Simulation summary

According to DFT (LDA), a (110) slab of rock-salt CaSe [Fm-3m] (d_slab = 8.4 Å) has an electron affinity of 2.76 eV. Experimentally, CaSe (Fm-3m) has an electron affinity of 2.32 eV (temperature dependence of conductivity and thermionic emission).

According to PET-OMat-S (machine-learned potential), Zn2MnCd3O6 [Cm] has a transverse speed of sound in a polycrystal of 2.072 km/s and an elastic Debye temperature of 283.4 K.

According to DFT-PBEsol, a (10-10) slab of TaHf2C3 [P-3m1] (d_slab = 5.6 Å) has a calculated band gap of 0.00 eV.

At the LDA (VWN) level, delta′-Al3Li [Pm-3m] shows a density of states within about 0.2 eV of the Fermi level of 0.314 states/eV per atom and a mean Fermi velocity of 11.98 10⁵ m/s.

According to PET-OMAD-S (machine-learned potential), AlIn2NSb2 [I-4m2] has a volume of 25.2 Å³/atom.

According to DFT-PBEsol, a (100) slab of CuBiSeO [P4/nmm] (d_slab = 7.9 Å) has an ionization energy of 4.14 eV.

According to r2SCAN+D4, a sheet of BiSbTe3 [R-3m] (3 layers) has a mean electron mass of 0.10 m_e.

At the DFT-PBE level, a (100) slab of ordered Ta0.5Nb0.5C [C2/m] (d_slab = 22.4 Å) (remark: doubtful) shows a density of states within about 0.2 eV of the Fermi level of 0.341 states/eV per atom.

At the DFT (LDA) level, rhombohedral CrCl3 [R-3] shows a net moment of 0.75 μB/atom. In experiments on it, the saturation moment per atom is 0.72 μB (in a saturating field, magnetometry).

At the PET-OMAD-S (machine-learned potential) level, the (100) surface of Pb5S4Se [I4/mmm] (6.3 Å film) shows a surface energy of 0.64 J/m2.

At the DFT-PBEsol level, ordered Sc0.125Ga0.125Al0.75N [F-43m] shows an energy of formation of -1.37 eV/atom.

At the MACE-MPA-0 (machine-learned potential) level, Hf2CO [R-3m] shows an elastic constant C44 of 92.99 GPa, a Poisson's ratio (Hill average) of 0.280, a longitudinal speed of sound in a polycrystal of 5.240 km/s, a transverse speed of sound in a polycrystal of 2.899 km/s and an elastic Debye temperature of 417.8 K.

At the PET-OMat-S (machine-learned potential) level, an Al_Sn center in ordered Sn0.25Si0.75C [P-43m] (1 out of 4) shows a substitution energy of -1.44 eV.

At the MEAM (force field) level, a (001) slab of Fe [Fm-3m] (d_slab = 5.5 Å) shows a surface energy of 2.36 J/m2. In the lab, Fe (Im-3m) shows a mean surface energy of 1.95 J/m² (in ultra high vacuum or helium).

At the PBE+D3(BJ) level, ordered Ti0.75Zr0.25S2 [P2/m] shows a volume of 18.9 Å³/atom.

At the PBE+D3(BJ) level, a sheet of WSSe [R3m] (2 layers) (remark: doubtful) shows an electron affinity of 4.52 eV.

According to DFT (LDA), a nanosheet of ordered InTe0.5Se0.5 [Cm] (2 monolayers) (remark: doubtful) has an ionization energy of 5.18 eV.

At the GFN1-xTB (tight binding) level, ordered Al0.75Ga0.25As0.75Sb0.25 [Pm] shows a volume of 23.0 Å³/atom.

At the rev-vdW-DF2 level, Pb3MgO4 [P4mm] (remark: doubtful) shows a lattice constant c of 9.285 Å.

At the DFT-HSE06 level, a nanosheet of SnHfS2Se2 [P2/m] (2 monolayers) (remark: doubtful: so small a gap may close between the k-points) shows a calculated band gap of 0.09 eV.

At the MACE-MPA-0 (machine-learned potential) level, the (110) surface of PtNiGeSi [P4mm] (4.7 Å film) shows a surface energy of 0.69 J/m2.

According to optB86b-vdW, ordered Ta0.6Nb0.4N [Amm2] has a density of states within about 0.4 eV of the Fermi level of 0.102 states/eV per atom.

According to DFT-PBE, a (100) film of CrO2 (about 9 Å thick) has a density of states within about 0.2 eV of the Fermi level of 0.358 states/eV per atom, a spin polarisation near the Fermi level of 100 % and a largest spin moment on one atom of 1.747 μB.

According to DFT-PBE, a Li_Ni center in NiCo2Fe3 [P-3m1] (1 out of 6) has a substitution energy of 0.35 eV.

At the SCAN level, a Cd_Al center in AlGa2As2Sb [P3m1] (1 out of 4) (remark: doubtful: it includes the strain energy of another functional's geometry) shows a substitution energy of 0.90 eV.

At the r2SCAN+rVV10 level, a sheet of SnO [Pmn21] (2 layers) shows a calculated band gap of 2.40 eV. Measurements on SnO (P4/nmm) find an optical gap of 4.2 eV (nanostructure, 1 layer, electron energy-loss onset).

According to DFT-PBEsol, TeMoO6 [P4cc] has a volume of 13.1 Å³/atom.

At the DFT-PBEsol level, a neutral O_i center in SnTaS2 [P63/mmc] (32 atoms per supercell) shows a largest shift of a host atom of 0.320 Å.

At the DFT-PBEsol level, the (100) surface of HfThSi2O8 [I-4m2] (3.4 Å film) shows an electron affinity of 3.27 eV.

At the DFT (LDA) level, C substituting for As in InAlPAs [P3m1] (1 in 9) (remark: doubtful: it includes the strain energy of another functional's geometry) shows a substitution energy of 2.30 eV.

At the DFT-PBE level, Ti substituting for In in InSb [Cmc21] (under +3.6% of biaxial strain in the (11-20) plane, 25% Ti) (remark: doubtful) shows a lattice constant a of 4.477 Å.

At the r2SCAN+D3(BJ) level, a Te_Se center (next to 3 Ta) in MoTaSe4 [P-6m2] (1 out of 16) shows a substitution energy of 0.96 eV.